DFT results

We ran PBEsol+U on ScBi2FeO6 (space group R3) (-2% biaxial strain in the (0001) plane) and found that its direction-averaged hole mass m_h (harmonic mean) is 1.440 m0, its highest spin moment of any atom is 4.185 Bohr magnetons, its strain energy is 10.51 meV atom⁻¹ and its average in-plane stress (tensile positive) is -6.491 GPa.

When rutile FeF2 (space group P42/mnm) is calculated with DFT (PBEsol), the highest spin moment of any atom is 3.270 Bohr magnetons. In experiments on FeF2 (P42/mnm), the ordered moment is 4.05 μB (rutile, powder, for Fe, neutron diffraction).

When HfO2 (space group Pbca) (+0.8% biaxial strain in the (001) plane) is calculated with DFT (PBE), the a-axis length is 5.214 Å, the length of lattice vector b is 5.359 Å, the c-axis lattice parameter is 10.13 Å, the mass per unit volume is 9.880 g/cc, the mean nearest-neighbor separation is 2.105 Å and the minimum first-shell coordination distance d_min of Hf is 2.060 Å. Experimentally, HfO2 (Pbca) has a = 5.06, b = 10.017, c = 5.228 Å (diffraction, on the paper's own axes). Experimentally, unstrained HfO2 (phase not stated) has a density of 10.108 g/cm³ (X-ray diffraction).

We ran PET-OMAD-S+D3(BJ) (machine-learned potential) on Hf3SSe5 (space group P3m1) (at 2 GPa) and found that its average volume per atom is 21.2 Å3/atom.